Crystal; Space group; Method; Theoretical VBM–CBM gap [eV]; experimental value
manganese cobalt copper nitride MnCo2CuN; P4/mmm; GGA-PBEsol; 0.00; -
Zn2LiNaK2O4; Cm; GGA-PBEsol; 1.65; -
intermetallic Ca2CdNi2; Immm; LDA; 0.00; -
copper aluminum gallium telluride Cu2AlGaTe4; I-4; r²SCAN; 0.96; Cu2AlGaTe4 (alloy, I-42d): band gap = 1.42 eV (nanostructure)